Within PET-OMat-S (machine-learned potential), trigonal LaAgCdP<sub>2</sub> (space group P3m1) is found to have a G<sub>H</sub> of 34.74 GPa, an aggregate Young's modulus Y (VRH) of 89.66 GPa, a second-order elastic constant C<sub>11</sub> of 134.9 GPa, a second-order elastic constant C<sub>12</sub> of 42.54 GPa, a second-order elastic constant C<sub>13</sub> of 43.31 GPa and a second-order elastic constant C<sub>33</sub> of 114.8 GPa. Within LAK, LaZnAl (space group Imm2) (remark: doubtful: it includes the strain energy of another functional's geometry) is found to have a formation energy per atom of -0.49 eV/atom. rock-salt TiC (space group Fm-3m) was studied in SCAN, where its calculated E<sub>g</sub> equals 0.00 eV. rhombohedral IrPt<sub>3</sub>Rh<sub>4</sub> (space group R-3m) (4.5 GPa) was studied in r²SCAN+SOC, where its average volume per atom equals 14.2 Å³/atom. PdPtSn2S8 (space group P-1) (+3.6% biaxial strain in the (100) plane) was studied in r²SCAN0, where its calculated smallest direct gap equals 2.203 eV. Within PBEsol+DMFT, rhombohedral TlCoF<sub>6</sub> (space group R-3) is found to have a highest long-lived on-site d-electron moment in the paramagnetic (PM) phase of 3.807 Bohr magnetons and a largest instantaneous d-shell magnetic moment of 3.830 Bohr magnetons. When CdSe0.6Te0.4 (hexagonal, P63mc) is measured, the band gap is 1.55 eV (film, optical absorption). Within r2SCAN, orthorhombic ordered CdSe<sub>0.6</sub>Te<sub>0.4</sub> (space group Imm2) ((010) biaxial strain, ε<sub>∥</sub> = +1.6%, ε<sub>⊥</sub> = 0) is found to have a calculated E<sub>g</sub> of 0.87 eV. MgPt2In (space group I4/mmm) (+3% biaxial strain in the (001) plane) was studied in SevenNet-l3i5 (machine-learned potential), where its average volume per atom equals 17.2 Å³/atom.